DFT results

HfTiSe4 (Cmmm); LDA; calculated band gap: 0.00 eV
lautite (CuAsS) (#62); r2SCAN; volume: 19.3 Å³/atom; vs experimental value: volume = 19.37 Å³/atom (diffraction)
LuSc<sub>3</sub>O<sub>6</sub> (#146); PBEsol (remark: doubtful); hole mass (harmonic mean over directions): 1.976 m_e
CoF<sub>2</sub> (#136), -4.5% isotropic strain within the (001) plane; PBE+U; largest spin moment on one atom: 2.680 μB; vs experimental value: unstrained CoF2 (rutile, P42/mnm): ordered moment = 2.57 μB (powder, for Co, neutron diffraction)